{"compound": "Sr2SnPbO6", "space_group": "I4/m", "method": "r2SCAN", "remark": "doubtful: it includes the strain energy of another functional's geometry", "heat of formation [eV per atom]": -2.2}
{"compound": "ordered Mg0.25Cd0.25Zn0.5O", "space_group": "Pm", "method": "LDA", "remark": "doubtful: it includes the strain energy of another functional's geometry", "heat of formation [eV per atom]": -1.8}
{"compound": "Ga3As2Sb", "space_group": "Cm", "method": "r2SCAN", "heat of formation [eV per atom]": -0.4}
{"compound": "AlB7P8", "space_group": "P-6m2", "method": "PET-OMAD-S (machine-learned potential)", "remark": "doubtful: it includes the strain energy of another functional's geometry", "heat of formation [eV per atom]": 0.3}
{"compound": "BaPbZrNbO6", "space_group": "Pmmm", "method": "MACE-MPA-0 (machine-learned potential)", "heat of formation [eV per atom]": -2.7}
{"compound": "NaLaHf2O6", "space_group": "P4/mmm", "method": "PBEsol", "remark": "doubtful", "heat of formation [eV per atom]": -3.3}
{"compound": "HfSi2C3", "space_group": "P3m1", "method": "PET-OMat-S (machine-learned potential)", "heat of formation [eV per atom]": -0.1}
{"compound": "ordered CuGa0.5In0.5O2", "space_group": "P-3m1", "method": "MS2", "remark": "doubtful: it includes the strain energy of another functional's geometry", "heat of formation [eV per atom]": -1.2}
{"compound": "CaAgIn10", "space_group": "P6/mmm", "method": "PET-OMAD-S (machine-learned potential)", "heat of formation [eV per atom]": 0.1}
{"compound": "ordered In0.75Ga0.25Te", "space_group": "I422", "method": "MACE-MPA-0 (machine-learned potential)", "heat of formation [eV per atom]": -0.3}
{"compound": "cubic BP", "method": "r2SCAN", "heat of formation [eV per atom]": -0.5, "expt.": "formation enthalpy = -115 kJ/mol (give or take 0.024, from β-rhombohedral boron and white phosphorus, at 298 K, by fluorine combustion calorimetry)"}
{"compound": "Pb2TaTiO6", "space_group": "Fm-3m", "method": "PBE", "remark": "doubtful: it includes the strain energy of another functional's geometry", "heat of formation [eV per atom]": -2.2}
{"compound": "Ca2RuTaO6", "space_group": "P4/mmm", "method": "MACE-MPA-0 (machine-learned potential)", "heat of formation [eV per atom]": -2.5}
{"compound": "ferroelectric orthorhombic HfO2", "method": "PBEsol", "remark": "doubtful: it includes the strain energy of another functional's geometry", "heat of formation [eV per atom]": -3.6, "expt.": "HfO2 (phase not stated): formation enthalpy = -1118 kJ/mol"}
{"compound": "Mn4NiSb2", "space_group": "I4/mcm", "method": "PBE", "heat of formation [eV per atom]": 0.1}
{"compound": "Ti3Ni3Al2", "space_group": "Pm", "method": "PET-OMat-S (machine-learned potential)", "heat of formation [eV per atom]": -0.4}
{"compound": "CoAl2", "space_group": "P-3m1", "method": "PET-OMat-S (machine-learned potential)", "heat of formation [eV per atom]": -0.2}
{"compound": "TiPtSe4", "space_group": "P2/m", "method": "PBE", "remark": "doubtful: it includes the strain energy of another functional's geometry", "heat of formation [eV per atom]": -0.7}
{"compound": "K2GeBr6", "space_group": "P4/mnc", "method": "PBE+D3(BJ)", "heat of formation [eV per atom]": -1.3}
{"compound": "L12 LaTl3", "space_group": "Pm-3m", "method": "r2SCAN", "remark": "doubtful: it includes the strain energy of another functional's geometry", "heat of formation [eV per atom]": -0.4, "expt.": "formation enthalpy = -43.27 kcal/mol (AuCu3 type, 298 K, DTA)"}
{"compound": "SiGe", "space_group": "P-3m1", "method": "revPBE", "heat of formation [eV per atom]": 0.0}
{"compound": "ordered K0.5Li0.5BiO3", "space_group": "R32", "method": "PBE", "remark": "doubtful: it includes the strain energy of another functional's geometry", "heat of formation [eV per atom]": -1.1}
{"compound": "GeSi4", "space_group": "R3m", "method": "PET-OMat-S (machine-learned potential)", "heat of formation [eV per atom]": 0.0}
{"compound": "In2B2N3P", "space_group": "P3m1", "method": "PBE+D3(BJ)", "heat of formation [eV per atom]": 0.3}